First-principles data

Compound & Space group & System & Theory & Remark & Result & lab value \\
\hline
titanium orthosilicate & F$\bar{4}$3m & pressurized to 6 GPa & GGA-PBEsol & - & static k value 4.8 & Ti0.5Si0.5O2 (alloy): static permittivity = 23 (sol-gel film calcined at 600 C, 0.5 kHz to 13 MHz, approximate) \\
NiPtFeMn & Pmmm & - & revPBE & not the ground state; doubtful: it includes the strain energy of another functional's geometry & formation energy -0.11 eV atom⁻¹ & - \\
KYScTaO6 & P4mm & - & PBE+D3(BJ) & doubtful & electron effective mass 0.43 mₑ & - \\
VTiO$_{4}$ & Cmmm & -1% axial strain in the [001] direction & GGA-PBEsol & - & electronic density of states near the Fermi level (within about 0.2 eV) 0.442 states/eV per atom; spin polarization ratio near the Fermi energy 95.20 %; max. atomic spin moment m$_{s}$ 0.729 μ_B; E(ε) − E(0) 1.256 meV/atom; axial stress under uniaxial loading (tensile positive) -4.026 GPa & - \\
Au$_{2}$GePSb & Amm2 & - & SevenNet-0 (machine-learned potential) & doubtful: it relaxed to a cell whose proportions differ from the given one's by over 8%; without LO-TO splitting & ω$_{max}$(Γ) 336 cm⁻¹ & - \\
Sn5MgO6 & P4mm & - & PBE+D3(BJ) & - & calculated energy gap 0.47 eV & - \\
B5AlP4As2 & Cm & - & GGA-PBEsol & - & harmonic mean of the directional hole effective masses 0.251 mₑ; Hill-averaged shear modulus G$_{H}$ 109.9 GPa; aggregate Young's modulus Y (VRH) 260.4 GPa; VRH Poisson's ratio 0.185; Vickers hardness H$_{V}$ from an empirical formula 16.59 GPa & - \\
Ti2SSe3 & P3m1 & - & PBE+D3(BJ) & - & electronic density of states near the Fermi level (within about 0.4 eV) 0.313 states/eV per atom & - \\
BiLi$_{2}$AsO$_{6}$ & P4/m & - & WC & doubtful: it includes the strain energy of another functional's geometry & formation energy -1.05 eV atom⁻¹ & - \\
ordered PtSe$_{1.25}$Te$_{0.75}$ & P3m1 & +3% strain along [1$\bar{1}$00], no Poisson relaxation & DFT-LDA & - & calculated energy gap 0.00 eV & - \\
ordered Hg$_{0.5}$Zn$_{0.5}$Se & P3m1 & -1% equibiaxial strain in (0001) & r2SCAN meta-GGA & - & calculated energy gap 0.00 eV & - \\
YFe2B2 & I4/mmm & - & GGA-PBE & - & a-axis lattice constant 3.607 angstrom; cell parameter along the c axis 9.431 angstrom; crystal density 6.014 g/cc; average nearest-neighbour interatomic distance 2.190 angstrom; shortest Fe–neighbor distance in the first coordination shell 1.999 angstrom; maximum distance from Fe to its first-shell neighbors 1.999 angstrom & a = 3.546, c = 9.555 Å \\
Sn$_{2}$CuAg$_{5}$ & Pm & +2% axial strain in the [010] direction & GGA-PBEsol & doubtful & E(ε) − E(0) 1.862 meV/atom & - \\
BiBeLi & P4/nmm & - & GW (G0W0 from PBE) & - & calculated lowest direct bandgap 0.960 eV & - \\
GaNaSe$_{2}$ & I4/mcm & - & DFT-LDA & - & V/N 21.4 Å³ per atom & - \\
Al$_{3}$PAs$_{2}$ & P3m1 & +0.5% equibiaxial strain in (0001) & WC & - & calculated lowest direct bandgap 2.035 eV & - \\